We ran r2SCAN on C14 Laves phase Co2Ta and found that its mean atomic volume is 12.8 Å³ per atom. When Co2Ta (Fd-3m) is measured, the volume is 12.59 Å³/atom (diffraction).